Calculated properties

Formula & Space group & Case & measured & Method & Cell volume per atom [A^3/atom] \\
\hline
Pt₂TiSi & Cmcm, orthorhombic & non-spin-polarized & - & DFT (r2SCAN) & 15.0 \\
KPd₂O₃ & R3̄m, rhombohedral & - & volume 16.66 Å³/atom (293 K, diffraction) & HSE06+D3 & 15.9 \\
TlLaSe2 & P63/mmc & - & - & HSEsol & 31.6 \\
samarium manganite & Pnma, orthorhombic & - & volume 11.75 Å³/atom (diffraction) & r2SCAN+U & 11.8 \\
Ho₃Au₄Sb₄ & P4̄3m, cubic & - & - & DFT (r2SCAN) & 25.8 \\
KSbTeO6 & Imma & - & - & DFT (r2SCAN) & 14.5 \\
AgGaSiTe₄ & I4̄, tetragonal & - & - & DFT (r2SCAN) & 31.9 \\
Lu₂Mo₂C₃ & C2/m, monoclinic & - & - & DFT (r2SCAN) & 14.0 \\